Computed values

We ran PET-OMat-S (machine-learned potential) on ZrTiN (Pmn21) and found that its lowest Γ-point phonon frequency excluding acoustic modes (imaginary reported as negative) is 91.36 1/cm.
We ran PET-OMat-S (machine-learned potential) on NbMoN2 (P-6m2) and found that its lowest Γ-point phonon frequency excluding acoustic modes (imaginary reported as negative) is 184.2 1/cm.
When MgSiO3 (R3c) is calculated with DFT-PBEsol, the lowest Γ-point phonon frequency excluding acoustic modes (imaginary reported as negative) is 271.7 1/cm, the average ε∞ is 3.352, the direction-averaged n(0) is 1.831 and the birefringence Δn (ne − no) is 0.008. In experiments on MgSiO3 (enstatite (orthorhombic), Pbca), the size of the birefringence is 0.009. In experiments on MgSiO3 (Pbca), the electronic permittivity is 2.76 (along a, 60 K, polarised infrared reflectance). In experiments on MgSiO3 (enstatite), the refractive index is 1.66 (at 589 nm, single listed value).
When HfMoO5 (#31) is calculated with DFT-PBEsol, the lowest Γ-point phonon frequency excluding acoustic modes (imaginary reported as negative) is -101.3 1/cm.
When NiPtRu2 (#47) is calculated with MACE-MPA-0 (machine-learned potential), the lowest Γ-point phonon frequency excluding acoustic modes (imaginary reported as negative) is 117.4 1/cm.
We ran DFT-PBE on B4FeMg (#191) and found that its lowest Γ-point phonon frequency excluding acoustic modes (imaginary reported as negative) is 180.4 1/cm.
We ran MEAM (force field) on CoFe2Mn (#44) and found that its lowest Γ-point phonon frequency excluding acoustic modes (imaginary reported as negative) is 86.25 1/cm.
When Ta2WCN2 (Amm2) is calculated with PET-OMAD-S (machine-learned potential), the lowest Γ-point phonon frequency excluding acoustic modes (imaginary reported as negative) is 157.9 1/cm.
We ran MEAM (force field) on FePd3 (#47) and found that its lowest Γ-point phonon frequency excluding acoustic modes (imaginary reported as negative) is 101.9 1/cm.
We ran DFT-PBE on AuCuSb2 (#164) and found that its lowest Γ-point phonon frequency excluding acoustic modes (imaginary reported as negative) is 66.99 1/cm.
When HfNb2 (#164) is calculated with DFT-PBEsol, the lowest Γ-point phonon frequency excluding acoustic modes (imaginary reported as negative) is 34.32 1/cm.
We ran DFT-PBEsol on SrLa (P-6m2) and found that its lowest Γ-point phonon frequency excluding acoustic modes (imaginary reported as negative) is 53.45 1/cm.
When Ti4NbRu5 (P4/m) is calculated with DFT-PBEsol, the lowest Γ-point phonon frequency excluding acoustic modes (imaginary reported as negative) is 136.2 1/cm.
When AlCoFe2 (#123) is calculated with DFT-PBEsol, the lowest Γ-point phonon frequency excluding acoustic modes (imaginary reported as negative) is 147.6 1/cm.
When Ti2N2O (Cc) is calculated with MACE-MPA-0 (machine-learned potential), the lowest Γ-point phonon frequency excluding acoustic modes (imaginary reported as negative) is 173.5 1/cm.
We ran SevenNet-l3i5 (machine-learned potential) on Ni3Pd2 (#12) and found that its lowest Γ-point phonon frequency excluding acoustic modes (imaginary reported as negative) is 104.8 1/cm.
We ran MACE-MPA-0+D3(BJ) (machine-learned potential) on TiSiN2O (Cc) (remark: doubtful: it relaxed to a cell whose proportions differ from the given one's by over 8%) and found that its lowest Γ-point phonon frequency excluding acoustic modes (imaginary reported as negative) is 114.9 1/cm.
We ran PET-OMAD-S (machine-learned potential) on HgSe3Te2Zn4 (#160) and found that its lowest Γ-point phonon frequency excluding acoustic modes (imaginary reported as negative) is 19.85 1/cm.
We ran MACE-MPA-0 (machine-learned potential) on CN5Zr6 (#12) and found that its lowest Γ-point phonon frequency excluding acoustic modes (imaginary reported as negative) is 118.3 1/cm.
We ran PBE+D3(BJ) on Br6SnZn (#146) and found that its lowest Γ-point phonon frequency excluding acoustic modes (imaginary reported as negative) is 59.30 1/cm, its average ε∞ is 4.462 and its direction-averaged n(0) is 2.112.
We ran MACE-MPA-0+D3(BJ) (machine-learned potential) on In6Se5S (Cm) and found that its lowest Γ-point phonon frequency excluding acoustic modes (imaginary reported as negative) is 44.54 1/cm.
We ran PET-MAD-S 1.6 (machine-learned potential) on ordered TaAs0.5P0.5 (#44) and found that its lowest Γ-point phonon frequency excluding acoustic modes (imaginary reported as negative) is 121.5 1/cm.
When ordered Sc0.5In0.5N (#59) is calculated with DFT-PBE, the lowest Γ-point phonon frequency excluding acoustic modes (imaginary reported as negative) is 106.7 1/cm, the average ε∞ is 9.441 and the direction-averaged n(0) is 3.073.
We ran DFT-PBE on Pb3SeSnTe3 (#123) and found that its lowest Γ-point phonon frequency excluding acoustic modes (imaginary reported as negative) is -45.68 1/cm.